TASK run on HfSiO₄ (Cmmm) finished: theoretical E_g (direct) = 3.346 eV
DFT (LDA) run on Ge₂InBiTe₅ (P3m1) finished: electronic density of states near the Fermi level (within about 0.2 eV) = 0.328 states/eV per atom
PET-MAD-S 1.6 (machine-learned potential) run on titanium tantalum aluminum carbide Ti₃Ta₃Al₂C₄ (P-3m1) finished: G_Hill = 124.6 GPa, Hill-averaged Young's modulus = 296.9 GPa, C11 = 315.4 GPa, C12 = 77.95 GPa, C13 = 92.06 GPa, C33 = 289.4 GPa
PET-OMat-S (machine-learned potential) run on niobium phosphide Nb₅P₆ (P6₃/mcm) finished: heat of formation = -0.65 eV atom⁻¹
DFT-PBE run on Nd2O2Se (P-3m1), +2% biaxial strain in the (0001) plane, other dimensions held (remark: doubtful) finished: strain energy = -48.81 meV per atom
DFT (LDA) run on yttrium thallium bromide YTlBr₄ (Cmmm), uniaxially strained by +2.25% along [001] finished: volume per atom = 35.5 Å³ per atom
DFT-r2SCAN run on fcc Au finished: volume per atom = 17.8 Å³ per atom [lab value: volume 16.96 Å³/atom (diffraction)]
MS2 run on Ge₂N₂O (Cmc2₁) finished: hole conductivity effective mass (directional harmonic mean) = 1.406 mₑ
PW91 run on intermetallic TaW₂ (Fmmm), uniaxially strained by +2.4% along [001] finished: electronic density of states near the Fermi level (within about 0.2 eV) = 0.445 states/eV per atom, mean Fermi velocity ⟨v_F⟩ = 7.945 10⁵ m/s
DFT-PBE run on intermetallic InNi₃ (I4/mmm) (remark: doubtful) finished: electronic density of states near the Fermi level (within about 0.2 eV) = 1.079 states/eV per atom
DFT-PBEsol run on Al₄P₂AsSb (Pmm2), uniaxially strained by -1.5% along [001] (remark: without LO-TO splitting) finished: highest optical phonon frequency at Γ = 402 cm-1
PET-OMAD-S (machine-learned potential) run on Ti₂Hf₂CN₃ (Pmm2) finished: volume per atom = 10.6 Å³ per atom
DFT-PBE run on LaV4Al8 (I4/mmm) finished: heat of formation = -0.24 eV atom⁻¹
SevenNet-l3i5 (machine-learned potential) run on strontium titanium iodide SrTiI₂ (P-3m1) finished: volume per atom = 30.4 Å³ per atom
PW91 run on romarchite (SnO) finished: electronic density of states near the Fermi level (within about 0.2 eV) = 0.035 states/eV per atom
MACE-MPA-0 (machine-learned potential) run on Al₃NPAs (P3m1) finished: heat of formation = -0.56 eV atom⁻¹
PET-OMAD-S (machine-learned potential) run on ScMgSe₂I (I-4m2) finished: C44 = 14.81 GPa, ν_VRH = 0.348, longitudinal wave velocity of the polycrystalline aggregate = 3.882 km/s, transverse sound velocity v_t of the polycrystalline aggregate = 1.874 km/s, elastic Debye temperature θ_D = 204.5 K
MACE-MPA-0 (machine-learned potential) run on C15 Ni₂La, +1.5% biaxial strain parallel to (111), zero out-of-plane strain (remark: without LO-TO splitting) finished: highest optical phonon frequency at Γ = 181 cm-1
PET-MAD-S 1.6 (machine-learned potential) run on YNbO4 (P-4m2) finished: volume per atom = 11.4 Å³ per atom [lab value: YNbO4 (C2/c): volume 12.36 Å³/atom (diffraction)]
optB88-vdW run on indium gallium aluminum arsenide InGaAl₃As₅ (R3m), -0.75% biaxial strain parallel to (0001) finished: theoretical E_g (direct) = 0.261 eV
revTPSS run on Sn₆C₅Ge (P3m1) finished: electronic density of states near the Fermi level (within about 0.4 eV) = 0.157 states/eV per atom
GLLB-SC run on W2SSeTe2 (P3m1), +1.5% biaxial strain in the (0001) plane finished: average electron effective mass = 0.55 mₑ
DFT-PBEsol run on aluminum gallium oxide AlGa₃O₆ (Cm), -0.75% biaxial strain parallel to (001) finished: lattice parameter a = 12.06 Å, cell parameter along the b axis = 2.984 Å, c-axis lattice parameter = 5.800 Å, theoretical density = 5.445 g/cm^3, average nearest-neighbor distance = 1.853 Å, shortest center-to-vertex distance in the O coordination polyhedron = 1.832 Å
DFT-PBEsol run on tantalum niobium selenide TaNbSe₅ (Pmm2) finished: heat of formation = -0.38 eV atom⁻¹